Calculated properties

Compound; Space group; Case; expt.; Method; Mean atomic volume [Å3/atom]
K3H2F; Immm; pressure: 3 GPa; -; SevenNet-l3i5 (machine-learned potential); 19.5
Al2Ga3P4Sb; R3m; -; -; DFT (PBEsol); 21.8
Pb4SSe2Te; P4/mmm; +0.5% biaxial strain in the (001) plane; -; DFT-LDA; 28.0
MoW2TaP4; P3m1; -; -; HISS; 14.4
barium monotelluride (BaTe); Pm-3m; -; BaTe (Fm-3m): volume 42.62 Å³/atom (diffraction); rVV10; 38.5
Cu2AgKBr4; I222; -; -; PET-OMat-S (machine-learned potential); 30.6
PdAgP; F-43m; -; -; DFT-LDA; 15.9
GaZnSc2; Fm-3m; -; -; DFT-LDA; 17.3
LaGa2Sb; P4/mmm; -; -; r2SCAN meta-GGA; 24.2
PtCa2LaBa; P4/mmm; -; -; DFT (PBEsol); 37.3
AuCu3-type Tl3Y; Pm-3m; -; volume 25.71 Å³/atom (diffraction); SCAN; 25.9
HgZn2O3; R-3m; -; -; r2SCAN meta-GGA; 12.0